Computed values

inverse perovskite Sr3SnO was studied in SevenNet-l3i5 (machine-learned potential), where its mean atomic volume equals 27.8 Å^3/atom. Within AK13, In4Ga3AlP8 (P-4m2, No. 115) is found to have a mh* (harmonic average over directions) of 0.317 m_e. Within r2SCAN meta-GGA, AlAgCu2 (P4mm) is found to have a density of states N(E) averaged over approximately EF ± 0.2 eV of 0.254 states/eV per atom, a ⟨vF⟩ of 11.36 10⁵ m/s, a directionally averaged bare plasma frequency of 8.215 eV, a Drude plasma frequency for light polarized in the basal plane of 8.273 eV, a bare c-axis plasma frequency ωp,c of 8.097 eV and a directionally averaged resistivity–mean free path product of 8.514 10⁻¹⁶ Ω m². Within DFT (PBEsol), AlScN2 (C2/m) (+3% biaxial strain in the (100) plane, other dimensions held) is found to have a strain energy Es of 29.80 meV/atom and an average in-plane stress (tensile positive) of 15.11 GPa. Within r2SCAN meta-GGA, WZ InP (-1.5% biaxial strain parallel to (10-10)) is found to have a calculated smallest valence-to-conduction band gap at the same k-point of 1.185 eV. In the lab, InP (P63mc) shows a band gap of 1.42 eV (nanostructure, 300 K, photoluminescence). Mg2Hg2Se3Te (P3m1, No. 156) was studied in r2SCAN meta-GGA, where its mean atomic volume equals 29.6 Å^3/atom. Within GFN1-xTB (tight binding), spinel ZnGa2O4 (Fd-3m) is found to have a mean atomic volume of 11.7 Å^3/atom. Ca3PbF8 (Pm-3m, No. 221) (-0.8% biaxial strain parallel to (001)) was studied in HSE06+BSE, where its binding energy of the lowest Q = 0 exciton equals 1.415 eV, its energy of the first bright exciton equals 5.603 eV and its n_BSE(589 nm) equals 1.687.